First-principles data

Compound, Space group, System, Theory, Remark, Result, experiment
MoSTe, -, free-standing 2D crystal, hybrid DFT (HSE06), -, computed band-gap energy 1.50 eV, -
ilmenite-type LiNbO₃, No. 148, -, LAK, -, heat of formation -2.74 eV per atom, "LiNbO3 (hexagonal, R3c): formation enthalpy = -1365.2 kJ/mol (298 K)"
NiCu2Al4, R3m, -, EAM (force field), -, minimum optical phonon frequency ω_min at the Γ point (imaginary modes negative) 52.36 cm⁻¹, -
Ni₃AgZn₄, No. 65, -, DFT (PBEsol), -, N(E) within ~0.2 eV of EF 0.388 states/eV per atom, -
spinel CdIn₂O₄, No. 227, "neutral Cd on the In site, 28-atom supercell", PBE+D3, "doubtful: a missing or small moment may come from starting with too little spin, or none", cell spin magnetic moment 0.000 μ_B; largest on-site spin moment 0.000 μ_B, -
Si₇Ge₄Sn₃, No. 8, -, DFT (PBE), -, length of lattice vector a 17.90 Å; unit-cell edge length b 4.093 Å; cell length c 10.04 Å; theoretical density 4.115 g/cm^3; mean NN distance 2.449 Å; interaxial angle β in the conventional cell 112.3 degrees, -
diamond (C), -, "(111)-oriented surface, 12.4 Å film with H-terminated surfaces", PET-OMat-S (machine-learned potential), -, surface energy γ relative to the bulk crystal and gas-phase H₂ -1.005 J/m2, -
ordered Ge₀.₂₅Si₀.₇₅O₂, No. 65, "neutral Si-site vacancy (site 2 of 2), 24-atom supercell", rSCAN, -, cell spin magnetic moment 3.969 μ_B; largest on-site spin moment 0.365 μ_B, -
M'-YTaO4, P2/c, -, vdW-DF-C09, -, computed largest gap near EF 3.936 eV; computed HOMO-LUMO gap 3.936 eV, "optical gap = 5.1 eV (at an unstated temperature, from absorption and luminescence, on a powder)"
antifluorite K₂ReCl₆, -, -, DFT (r2SCAN), not the ground state; doubtful: it includes the strain energy of another functional's geometry, heat of formation -1.55 eV per atom, formation enthalpy = -1333 kJ/mol (solution thermochemistry)
BaSbBr, No. 43, "(010)-oriented surface, film 12.8 angstroms in thickness", DFT (PBEsol), -, surface energy γ 0.31 J/m2, -
white tin (Sn), -, "(110)-oriented surface, film 8.4 angstroms in thickness", PET-MAD-S 1.6 (machine-learned potential), -, surface energy γ 0.55 J/m2, Sn (I41/amd): mean surface energy = 0.68 J/m² (solid at melting point)